* RbScTiO4 [P21/m]: r2SCAN+rVV10, from the elastic constants polycrystalline longitudinal sound velocity 5.97 km/s, polycrystalline shear wave velocity vs 3.23 km/s, Debye characteristic temperature from elastic data 376 K
* AgI3 [R-3m]: r2SCAN+rVV10 atomic volume 38 Å^3/atom
* CrSiS3 [R-3]: GGA-PBE maximum on-site magnetic moment 2.64 μ_B, saturation magnetic polarisation Js 0.00 T, E(lowest non-FM order) − E(FM) -68 meV per magnetic atom
* Tl2NiMnCl6 [P4/mmm]: PBE+U magnetic moment per atom 0.0 μ_B/atom
* KPtO(BO3) [P21/m]: r²SCAN magnetic moment per atom 0.0 μ_B/atom
* Na2ReCl6 [P-1]: r2SCAN+rVV10 maximum on-site magnetic moment 1.14 μ_B, saturation magnetic polarisation Js 0.00 T, E(lowest non-FM order) − E(FM) -108 meV per magnetic atom
* Pb2HgCrO6 [P-1]: GGA-PBE atomic volume 19 Å^3/atom [experiment: volume 16.56 Å³/atom (293 K, diffraction)]
* HfTa2O6F2 [Cm], gap: HSE06, wavelength: 589, thickness: 500: an independent-particle absorption spectrum (r2SCAN, shifted to HSE06's gap) Abbe value 35.5
* SrMgAu [Pnma]: GGA-PBE ρ 6.37 g/cc, cohesive energy per atom 2.67 eV/atom, Fermi-level density of states 0.60 per eV per atom
* BaHf(BO3)2 [R-3]: r²SCAN magnetic moment per atom 0.0 μ_B/atom
* Mg3CrN4 [Pmn21]: r²SCAN magnetic moment per atom 0.0 μ_B/atom
* Al2AsP [I-42d]: the Wannier-Mott model (on r2SCAN's masses and permittivity) exciton binding energy in the hydrogenic Wannier model 0.036 eV, exciton Bohr radius (Wannier-Mott model) 25.8 Å